Ta3Ni (Pm-3m); DFT (PBEsol); density: 15.62 g/cm³; mean distance to the nearest neighbour: 2.828 Å; lattice constant a: 3.999 Å; mean distance from the Ta site to its 12 nearest neighbours: 2.828 Å
Hf2TaNbC4 (P4/mmm); DFT (PBEsol); bulk modulus: 291 GPa
cubic ReO3 (Pm-3m); revPBE; theoretical band gap: 0.0 eV [expt.: band gap 0 eV (a metal, no gap)]
rock salt sodium iodide; DFT (LDA); Poisson's ratio (Hill average): 0.280; longitudinal speed of sound in a polycrystal: 2.950 km/s; transverse speed of sound in a polycrystal: 1.631 km/s; elastic Debye temperature: 172.6 K [expt.: Poisson's ratio 0.28 (single crystal, 300 K, isotropic average of handbook single-crystal elastic constants), longitudinal speed of sound 2.731 km/s (NaCl structure, polycrystal, derived from elastic constants and density, VRH average), transverse speed of sound 1.518 km/s (NaCl structure, polycrystal, derived from elastic constants and density, VRH average), Debye temperature 164 K (rocksalt, calorimetric, low-temperature limit)]
GaAl2N3 (P3m1), -1% biaxial strain in the (0001) plane; hybrid DFT (HSE06); theoretical smallest direct gap: 4.385 eV [expt.: GaAl2N3 (alloy, P63mc): band gap 4.87 eV (film, optical transmittance and reflectance)]
InAl3As4 (P-43m); DFT (r2SCAN); theoretical smallest direct gap: 1.886 eV
zircon-type LuPO4 (I41/amd), at 12 GPa; PET-OMAD-S (machine-learned potential); elastic constant C44: 69.23 GPa; Poisson's ratio (Hill average): 0.320; longitudinal speed of sound in a polycrystal: 7.110 km/s; transverse speed of sound in a polycrystal: 3.662 km/s; elastic Debye temperature: 552.5 K [expt.: LuPO4 (I41/amd) at ambient pressure: C44 84.6 GPa (Brillouin scattering), Poisson's ratio 0.31 (Hill average of elastic constants measured by Brillouin scattering), longitudinal speed of sound 6.4 km/s (as a Hill average, from the elastic constants), transverse speed of sound 3.351 km/s (single crystal, Hill average of earlier measured single-crystal elastic constants), Debye temperature 495.1 K (single crystal, from elastic constants)]
zinc-blende CdTe (F-43m), +0.5% biaxial strain in the (001) plane; DFT (PBEsol); volume: 34 Å³ per atom [expt.: unstrained CdTe (F-43m): volume 34.01 Å³/atom (diffraction)]
B2AsSb (R3m); HSE06@PBE; theoretical band gap: 1.2 eV
CaMg2Sb2 (P-3m1), under biaxial strain of -1% in the (0001) plane; mBJ; mean electron effective mass: 0.35 electron masses
zinc-blende AlP (F-43m); WC; mean electron effective mass: 0.32 electron masses
zinc-blende CdSe (F-43m), -1% biaxial strain in the (001) plane; DFT (PBEsol); hole mass (harmonic mean over directions): 0.129 m_e; shear modulus (Hill average): 15.14 GPa; Young's modulus (Hill average): 41.44 GPa; energy relative to the unstrained cell: 0.857 meV/atom; mean in-plane stress, positive in tension: -0.457 GPa [expt.: CdSe (F-43m): Young's modulus 53 GPa (film, on GaSb (211)B substrate, nanoindentation); unstrained CdSe (P63mc): shear modulus 15 GPa (polycrystal, 298 K); unstrained CdSe (wurtzite, P63mc): hole mass 0.63 m_e (density-of-states, valence band v1)]
LiPtAl2 (Fm-3m), in the unit cell of LiPtGa2; DFT (PBEsol); density of states within about 0.2 eV of the Fermi level: 0.243 states/eV per atom; mean Fermi velocity: 9.995 10⁵ m/s
ScInAlN3 (P3m1); MACE-MPA-0 (machine-learned potential); bulk modulus: 205 GPa
HfPdPb (F-43m); DFT (LDA); bulk modulus: 137 GPa
SiTiN2 (R-3m); PET-MAD-S 1.6 (machine-learned potential); formation energy: -1.1 eV per atom
hcp Zn (P63/mmc), -1.2% biaxial strain in the (0001) plane; PBEsol+D3(BJ) (remark: doubtful: the average over energy may be far from the value at the Fermi level itself, and can even change the other way); density of states within about 0.2 eV of the Fermi level: 0.189 states/eV per atom
Ta2Ag (P-3m1); EAM (force field) (remark: doubtful: it relaxed to a cell whose proportions differ from the given one's by over 8%); bulk modulus: 163 GPa
SnGeO4 (I-4m2); DFT (PBEsol); shear modulus (Hill average): 62.90 GPa; Young's modulus (Hill average): 167.3 GPa; elastic constant C11: 292.7 GPa; elastic constant C12: 83.77 GPa; elastic constant C13: 124.6 GPa
Pt (platinum), pressure: 2.5 GPa; DFT (PBE); volume: 16 Å³ per atom [expt.: Pt (Fm-3m) at ambient pressure: volume 15.09 Å³/atom (diffraction)]
SiGe (P-6m2); PBE0; theoretical smallest direct gap: 1.860 eV
MoRuN (P4/nmm); DFT (PBEsol); formation energy: -0.2 eV per atom
WVN2 (P-6m2); MACE-MPA-0 (machine-learned potential) (remark: without LO-TO splitting); highest zone-center phonon frequency: 450 cm⁻¹
Zr2Ni (I4/mcm); EAM (force field); volume: 18 Å³ per atom [expt.: volume 18.47 Å³/atom (diffraction)]